First-principles data

MgO2Zn [P3m1] ((0001) plane strained biaxially by -2%) was studied in r2SCAN0, where its theoretical minimum direct energy gap equals 4.357 eV. Experiment gives MgO2Zn (alloy, P63mc) a band gap of 4.5 eV (film).

HfMg2O8SnZn2 [C2/m] was studied in HSE12, where its theoretical minimum direct energy gap equals 4.935 eV.

Within DFT-HSE06, Ra4AsP3H4 [R3m] is found to have a theoretical minimum direct energy gap of 1.660 eV.

Within DFT-HSE06, Al4AsSb3 [P3m1] (-1.5% [0001] uniaxial strain) is found to have a theoretical minimum direct energy gap of 0.895 eV.

cristobalite-type NOP [I212121] (-0.8% [100] uniaxial strain) was studied in PBEsol+D3(BJ), where its theoretical minimum direct energy gap equals 5.559 eV.

RaPdBr6 [R-3m] was studied in DFT-HSE06, where its theoretical minimum direct energy gap equals 0.987 eV.

Within DFT-PBEsol, Be3ZnS2Se2 [R3m] is found to have a theoretical minimum direct energy gap of 2.662 eV.

Within DFT-HSE06, CsI4Li2Rb [Imm2] ((100) plane strained biaxially by -1%) is found to have a theoretical minimum direct energy gap of 4.564 eV.

Within r2SCANh, Hg2Mg2Se3Te [P-4m2] ((100) plane strained biaxially by -1.6%) is found to have a theoretical minimum direct energy gap of 1.039 eV.

CsPo4Rb2Ta [I-42m] was studied in DFT-HSE06, where its theoretical minimum direct energy gap equals 1.750 eV.

Within r2SCAN+rVV10, SSe5Ti2Zr [P3m1] (in the ZrSn2SSe5 lattice) is found to have a theoretical minimum direct energy gap of 0.375 eV.

O12Pb5Sn3 [P1] ((001) plane strained biaxially by +0.5%) was studied in DFT (LDA), where its theoretical minimum direct energy gap equals 0.914 eV.

Within optB88-vdW, AgInSSe [I212121] is found to have a theoretical minimum direct energy gap of 0.147 eV.

AuI2In [C2/m] (+0.5% [100] uniaxial strain) was studied in B1WC, where its theoretical minimum direct energy gap equals 1.859 eV.

H6Li2MgZn [R3] (under an applied pressure of 6 GPa) was studied in r2SCANh, where its theoretical minimum direct energy gap equals 4.310 eV.

Within r2SCAN0, Ba4GeSi [R-3m] (remark: doubtful) is found to have a theoretical minimum direct energy gap of 1.141 eV.

KNaZnTe2 [I-4m2] was studied in evGW0@r2SCAN, where its theoretical minimum direct energy gap equals 2.285 eV.

AcCsO2 [P63/mmc] was studied in DFT (LDA), where its theoretical minimum direct energy gap equals 2.697 eV.

Within DFT-HSE06, LuNaO2 [I41/amd] is found to have a theoretical minimum direct energy gap of 5.731 eV.

Within TASK, Ga3B4As7 [R3m] is found to have a theoretical minimum direct energy gap of 0.784 eV.

Within TPSSh, Ge3O8Pb [P2/m] is found to have a theoretical minimum direct energy gap of 1.450 eV.

BaLi2Te2 [P-3m1] was studied in WC, where its theoretical minimum direct energy gap equals 2.286 eV.

Within DFT-PBEsol, Cd3HgTe6Zn2 [P3m1] (under an applied pressure of 1 GPa) is found to have a theoretical minimum direct energy gap of 0.301 eV.

F4MgRbTl [I4mm] ((001) plane strained biaxially by -1.2%) was studied in PBE0+SOC, where its theoretical minimum direct energy gap equals 5.696 eV.

Within GW (G0W0@r2SCAN), Mg2ZnO3 [P-6m2] (+1% biaxial strain in the (0001) plane) is found to have a theoretical minimum direct energy gap of 4.617 eV.

Within DFT-HSE06, Al2NP [P3m1] is found to have a theoretical minimum direct energy gap of 0.657 eV.

Within r2SCANh, GeO3Zn [Amm2] is found to have a theoretical minimum direct energy gap of 2.902 eV.

O2RbSc [P63/mmc] (under an applied pressure of 3 GPa) was studied in DFT-HSE06, where its theoretical minimum direct energy gap equals 5.596 eV.

Al2In3N8Sc3 [P2/m] (-1% [010] uniaxial strain) was studied in DFT (LDA), where its theoretical minimum direct energy gap equals 2.166 eV.

Within DFT-HSE06, BiBr6Fr [R-3] ((11-20) plane strained biaxially by +0.75%) is found to have a theoretical minimum direct energy gap of 1.361 eV.

Within BEEF-vdW, HfO4Sn [Cmmm] ((100) plane strained biaxially by -0.75%) is found to have a theoretical minimum direct energy gap of 2.284 eV.

AlGa3Ge2Rb4Si2 [Imm2] (+1.6% [001] uniaxial strain) was studied in DFT-HSE06, where its theoretical minimum direct energy gap equals 0.625 eV.